Calculated properties

| compound | symmetry | functional | result | expt. |
|---|---|---|---|---|
| SnHgCuAgS4 | I-4, No. 82 | r²SCAN+rVV10 | volume 22.6 Å³/atom | - |
| MnCaSrO4 | I4mm, No. 107 | r²SCAN | density 4.83 g/cm³; energy above competing phases 18 meV/atom; cohesive energy 5.42 eV/atom | - |
| MnB2 | P6/mmm, No. 191 | GGA-PBEsol | volume 7.4 Å³/atom | volume 7.92 Å³/atom (diffraction) |
| LiAs | P2_1/c, No. 14 | HSE | computed least direct gap 1.24 eV | - |
| Cs3IrO4 | Pnma | r²SCAN | magnetic moment 0.00 μB/atom | - |
| CuYSi | P6_3/mmc, No. 194 | r²SCAN | formation energy -0.74 eV/atom | - |
| ZnSr2TeO6 | P2_1/c, No. 14 | r²SCAN | formation energy -2.25 eV/atom | - |
| Fe8O9 | P-1, No. 2 | r²SCAN+U | largest atomic moment 3.95 μB; magnetisation 0.00 T; lead of parallel spins over the best other order -49 meV per magnetic atom | - |
| Os2ThGe2 | I4/mmm, No. 139 | r²SCAN | shear modulus 84 GPa; Young's modulus 217 GPa | - |
| Ca2AsI | R-3m | r²SCAN | density 3.77 g/cm³; energy above competing phases -45 meV/atom; cohesive energy 3.72 eV/atom | - |
| ZrCa6O8 | Fm-3m, No. 225 | G0W0 with spin-orbit coupling | computed band gap 6.82 eV | - |
| AuCsTe | Pmma, No. 51 | r²SCAN+rVV10 | bulk modulus 17 GPa | - |